First-principles data

We ran PBEsol on Li12Ga4SO11 (Amm2) and found that its density is 3.151 g/cm³, its ⟨d_NN⟩ is 1.905 Å, its a is 3.541 Å, its cell length b is 13.00 Å, its length of lattice vector c is 13.05 Å and its mean bond length between the Ga site and its 4 nearest neighbours is 1.958 Å. When Mg2SnO4 (Pbam, No. 55) is calculated with PBE, the static dielectric constant κ is 11.1. Experiment gives Mg2SnO4 (alloy, Fd-3m) a static permittivity of 7.6 (microwave cavity). We ran PBE+D3(BJ) on Sn2SSe3 (P-3m1, No. 164) and found that its cell volume per atom is 23.6 Å3/atom. We ran PET-OMat-S (machine-learned potential) on EuAl2Si2 (P-3m1, No. 164) (+0.5% uniaxial strain along [0001]) and found that its cell volume per atom is 21.5 Å3/atom. As measured, unstrained EuAl2Si2 (P-3m1) has a volume of 21.98 Å³/atom (293 K, diffraction). When Li2SrSnS4 (I-42m) (+1.2% uniaxial strain along [100]) is calculated with PBE (remark: doubtful), the conduction-band effective mass is 0.48 m0. When SrAl2TiO6 (R32, No. 155) is calculated with LAK, the cell volume per atom is 10.3 Å3/atom. We ran r2SCAN on YYbAl2O6 (P-3m1, No. 164) (+1.2% shear strain between [1-100] and [0001]) (remark: 4f levels left out) and found that its calculated E_gap is 4.42 eV. We ran HSE06@PBE on Y3AlO6 (R3) (-0.8% biaxial strain in the (0001) plane) and found that its calculated direct gap E_g,dir is 6.670 eV. We ran PBE0@PBE on GaAlPSb (Pmm2, No. 25) (+2.25% shear strain between [010] and [001]) (remark: doubtful: the step to a band edge, which was taken from another method's bands, may not hold here) and found that its calculated E_gap is 1.55 eV. When Y2O3 (R-3c, No. 167) (on the lattice of In2O3) is calculated with PET-MAD-S 1.6 (machine-learned potential) (remark: without LO-TO splitting), the highest optical phonon frequency at Γ is 698 1/cm. When unstrained Y2O3 (Ia-3) is measured, the highest zone-centre phonon is 592 cm⁻¹ (powder, Raman). When a two-dimensional structure of WTe2 is calculated with PBE0@PBE, the ionisation energy is 5.23 eV. When AgCl (P63mc, No. 186) is calculated with PBEsol, the G_VRH is 2.16 GPa, the Young's modulus (Voigt–Reuss–Hill average) is 6.37 GPa, the c11 is 45.41 GPa, the c12 is 40.97 GPa and the c13 is 36.54 GPa. As measured, AgCl (Fm-3m) has a Young's modulus of 20 GPa. As measured, AgCl (rock salt, Fm-3m) has a shear modulus of 8.1 GPa (300 K, Hill average of single-crystal constants, ultrasonic pulse). We ran PBE on WMoSe6 (P4mm, No. 99) and found that its density is 4.159 g/cm³, its ⟨d_NN⟩ is 2.353 Å, its a is 6.687 Å, its length of lattice vector c is 6.729 Å and its Se-site bond distance averaged over the first neighbor shell is 2.414 Å. When CdZn3S4 (Pm, No. 6) (-0.8% biaxial strain in the (100) plane) is calculated with r2SCAN, the calculated direct gap E_g,dir is 2.343 eV. Measurements on Cd0.25Zn0.75S (alloy, P63mc) find a band gap of 3.2 eV (film, optical absorption). When a two-dimensional structure of FeCoO4 (+2% biaxial strain in its plane) is calculated with PBE, the N(E) within ~0.2 eV of E_F is 0.572 states/eV per atom, the spin polarisation in the vicinity of the Fermi level is -86.42 % and the largest atomic spin magnetic moment is 1.978 μB. When NiTeSe (P3m1, No. 156) (+1% uniaxial strain along [0001]) is calculated with PET-OMat-S (machine-learned potential), the total energy per atom referenced to zero strain is 0.376 meV atom⁻¹ and the σ (uniaxial, tension positive) is 0.520 GPa.